{"compound": "Pb2HfTiO6", "space_group": "Pmm2", "system": "under biaxial strain of +0.5% in the (100) plane", "method": "DFT (PBE)", "theoretical minimum direct band gap [eV]": 2.370}
{"compound": "InGaNAs", "space_group": "P3m1", "method": "vdW-DF", "remark": "doubtful: it includes the strain energy of another functional's geometry", "ΔH_f [eV atom⁻¹]": -0.02}
{"compound": "wurtzite indium arsenide", "experiment": "InAs (F-43m): Poisson's ratio = 0.282 (isotropic average of measured elastic constants), longitudinal speed of sound = 4.28 km/s, transverse speed of sound = 2.35 km/s, Debye temperature = 248 K; InAs (sphalerite, F-43m): Vickers hardness = 3.3 GPa", "method": "GFN1-xTB (tight binding)", "second-order elastic constant C44 [GPa]": 11.32, "Voigt-Reuss-Hill Poisson ratio ν_VRH": 0.373, "empirical Vickers hardness estimate [GPa]": 2.218, "longitudinal sound velocity v_l (polycrystalline) [km s⁻¹]": 3.601, "polycrystalline shear wave velocity [km s⁻¹]": 1.619, "Debye temperature from elastic constants [K]": 178.8}
{"compound": "Cd3SeTe2", "space_group": "I-4m2", "system": "under 1.5 GPa pressure", "method": "DFT (PBEsol)", "volumetric strain [%]": -3.044}
{"compound": "NaScMn4As4", "space_group": "C2/m", "system": "-1% biaxial strain in the (010) plane", "method": "MACE-MPA-0 (machine-learned potential)", "cell volume per atom [A^3/atom]": 16.3}
{"compound": "K2AgVS4", "space_group": "Fddd", "method": "TPSS", "theoretical minimum direct band gap [eV]": 1.497}
{"compound": "brookite titanium dioxide", "space_group": "Pbca", "system": "+1% (001) biaxial strain, out-of-plane dimension fixed", "experiment": "unstrained TiO2 (anatase, I41/amd): electron mass = 1 m_e (single crystal)", "method": "DFT (PBEsol)", "electron effective mass [mₑ]": 1.69}
{"compound": "B20 rhodium silicide", "experiment": "RhSi (P21/c): volume = 13.04 Å³/atom (diffraction)", "method": "DFT (PBEsol)", "cell volume per atom [A^3/atom]": 12.8}
{"compound": "tsumoite (bismuth monotelluride)", "experiment": "a = 6.47 Å (298 K), density = 8.16 g/cm³ (tsumoite, hexagonal)", "method": "PBE+D3(BJ)", "unit cell dimension a [Å]": 4.418, "length of lattice vector c [Å]": 23.78, "density ρ [g/cm³]": 8.343, "mean nearest-neighbour distance [Å]": 3.098, "minimum first-shell distance around Te [Å]": 3.070, "longest Te–neighbour distance in the first coordination sphere [Å]": 3.245}
{"compound": "W2GeSi3", "space_group": "I41md", "method": "MACE-MPA-0 (machine-learned potential)", "remark": "without LO-TO splitting", "maximum zone-center phonon frequency (no LO-TO splitting) [cm^-1]": 385}
{"compound": "GeSiO4", "space_group": "P321", "system": "-2.4% (0001) biaxial strain, out-of-plane dimension fixed", "method": "r2SCAN meta-GGA", "theoretical minimum direct band gap [eV]": 4.759}
{"compound": "Hf2ZrGeO8", "space_group": "Pmm2", "method": "rSCAN", "remark": "doubtful: it includes the strain energy of another functional's geometry", "ΔH_f [eV atom⁻¹]": -3.20}
{"compound": "MoP (molybdenum phosphide)", "space_group": "P-6m2", "experiment": "volume = 14.35 Å³/atom (diffraction)", "method": "r2SCAN meta-GGA", "cell volume per atom [A^3/atom]": 14.4}
{"compound": "MoVSSe3", "space_group": "P3m1", "system": "+2% (0001) biaxial strain, out-of-plane dimension fixed", "method": "r2SCAN+rVV10", "total magnetic moment per atom [μB per atom]": 0.17}
{"compound": "Pd3Co5Si8", "space_group": "Cm", "method": "r2SCAN meta-GGA", "density of states within about 0.4 eV of the Fermi energy [states/eV per atom]": 0.255}
{"compound": "Sn2Si3Ge5", "space_group": "I-4m2", "method": "MACE-MPA-0 (machine-learned potential)", "bulk elastic modulus [GPa]": 64}
{"compound": "3R-La2Ni7", "system": "under biaxial strain of +2% in the (0001) plane", "method": "DFT (PBEsol)", "density of states within about 0.4 eV of the Fermi energy [states/eV per atom]": 0.943, "strain energy [meV per atom]": 7.612, "average of the two in-plane principal stresses (tension taken as positive) [GPa]": 4.332}
{"compound": "InAlN2", "space_group": "Pna21", "method": "r2SCAN meta-GGA", "energy relative to the P-6m2 phase [meV per atom]": -397.6}
{"compound": "HfZr3N4", "space_group": "P-3m1", "system": "ordered P-3m1 structure with 12% unlike-atom pairs", "method": "RPBE", "cell volume per atom [A^3/atom]": 12.3}
{"compound": "Ni2AuSb", "space_group": "Fm-3m", "method": "DFT (PBEsol)", "density ρ [g/cm³]": 12.47, "mean nearest-neighbour distance [Å]": 2.662, "unit cell dimension a [Å]": 6.148, "mean distance between the antimony site and the 8 closest atoms [Å]": 2.662}
{"compound": "IrPt3GeSi3", "space_group": "Pm", "method": "SevenNet-0 (machine-learned potential)", "Voigt–Reuss–Hill shear modulus [GPa]": 26.73, "modulus of elasticity (Hill average) [GPa]": 75.77, "Voigt-Reuss-Hill Poisson ratio ν_VRH": 0.417, "longitudinal sound velocity v_l (polycrystalline) [km s⁻¹]": 3.891, "polycrystalline shear wave velocity [km s⁻¹]": 1.465, "Debye temperature from elastic constants [K]": 198.2}
{"compound": "CuGaS2 (copper gallium sulfide)", "space_group": "Amm2", "experiment": "CuGaS2 (chalcopyrite, I-42d): bulk modulus = 97 GPa", "method": "SevenNet-0+D3(BJ) (machine-learned potential)", "bulk elastic modulus [GPa]": 67}
{"compound": "W4S7Se", "space_group": "P3m1", "system": "uniaxial [11-20] strain of -1%", "method": "GFN1-xTB (tight binding)", "remark": "doubtful: it relaxed to a cell whose proportions differ from the given one's by over 8%", "electron effective mass [mₑ]": 0.62}
{"compound": "PtSb4", "space_group": "Ccce", "method": "DFT-LDA", "density of states within about 0.2 eV of the Fermi energy [states/eV per atom]": 0.569}
{"compound": "ZnSn2GeO4", "space_group": "Cm", "system": "under 4 GPa pressure", "method": "HSEsol", "theoretical minimum direct band gap [eV]": 1.869}
{"compound": "AuZn", "space_group": "Pm-3m", "system": "lattice fixed to that of MnZn", "method": "DFT (PBEsol)", "density of states within about 0.2 eV of the Fermi energy [states/eV per atom]": 0.209, "Fermi velocity averaged over the Fermi surface [10⁵ m/s]": 15.03}
{"compound": "V2MoRu", "space_group": "Fm-3m", "system": "under 1.5 GPa pressure", "method": "MACE-MPA-0 (machine-learned potential)", "lowest optical phonon frequency at Γ (imaginary shown as negative) [cm^-1]": 188.9}
{"compound": "GaB5N5P", "space_group": "P3m1", "method": "PBE+D3(BJ)", "density of states within about 0.4 eV of the Fermi energy [states/eV per atom]": 0.211}
{"compound": "NaLiS2", "space_group": "P3m1", "system": "under biaxial strain of +1.5% in the (0001) plane", "method": "DFT (PBEsol)", "cell volume per atom [A^3/atom]": 19.4}
{"compound": "HfPtS4", "space_group": "P2/m", "method": "PBE0", "theoretical minimum direct band gap [eV]": 2.552}
{"compound": "CaRhO3", "space_group": "Cmcm", "method": "DFT (PBEsol)", "ΔH_f [eV atom⁻¹]": -1.83}
{"compound": "CuS (copper(II) sulfide)", "space_group": "F-43m", "method": "r2SCAN meta-GGA", "density of states within about 0.2 eV of the Fermi energy [states/eV per atom]": 0.800, "Fermi velocity averaged over the Fermi surface [10⁵ m/s]": 5.019, "Voigt–Reuss–Hill shear modulus [GPa]": 17.85, "modulus of elasticity (Hill average) [GPa]": 50.33, "second-order elastic constant C11 [GPa]": 105.8, "second-order elastic constant C12 [GPa]": 87.06}